PET-MAD-S 1.6 (machine-learned potential) gives trigonal SiGe (P-3m1) a formation energy from the elements of 0.02 eV/atom.
DFT (PBEsol) gives orthorhombic InKOSe (Pmm2) (uniaxial strain ∥ [100]: -2.4%) a V/N of 25.2 Å³/atom.
PET-MAD-S 1.6 (machine-learned potential) predicts that trigonal MgCdTe2 (P3m1) (under biaxial strain of -1.6% in the (0001) plane) has a strain energy per atom of 3.499 meV per atom and an average in-plane normal stress (+ tensile, − compressive) of -0.991 GPa.
r2SCAN meta-GGA gives SrBiO3 (P21/c) (+3% biaxial strain in the (001) plane) an average electron effective mass of 0.36 m₀.
PET-MAD-S 1.6 (machine-learned potential) predicts that tetragonal InLiO2 (I4_1/amd) (under biaxial strain of +3.6% in the (001) plane) has a V/N of 11.1 Å³/atom.
DFT (PBE) predicts that orthorhombic TiSi (Cmmm) (under biaxial strain of -1.6% in the (010) plane) has a lowest q = 0 optical phonon frequency ν_opt (minus sign if imaginary) of 123.3 cm⁻¹.
PET-OMAD-S (machine-learned potential) gives tetragonal SnSi4C5 (I-4m2) a V/N of 11.3 Å³/atom.
DFT-LDA predicts that Ca2TaZrO6 (P4/mmm) (at 2.5 GPa) has an a of 5.653 angstrom, a length of lattice vector c of 3.997 angstrom, a ρ of 5.828 g/cm^3, an average nearest-neighbor distance of 2.144 angstrom and a mean distance between the zirconium site and the 6 closest atoms of 2.025 angstrom.
vdW-DF-cx predicts that L12 Ni3Mn (remark: doubtful: it includes the strain energy of another functional's geometry) has a formation energy from the elements of -0.06 eV/atom.
DFT (PBE) gives α-quartz SiO2 (P3221) (-1.2% uniaxial strain along [0001]) an average lateral strain of 0.123 %.
r2SCAN meta-GGA predicts that W6AlSi (Pm-3) (remark: doubtful: it includes the strain energy of another functional's geometry) has a formation energy from the elements of -0.08 eV/atom.
PBE0@PBE predicts that GaAlO3 (Cm) (at 3 GPa) has a calculated min. direct gap of 6.054 eV. Experiment gives GaAlO3 (alloy, R-3c) a band gap of 6.45 eV (film, XPS energy-loss onset).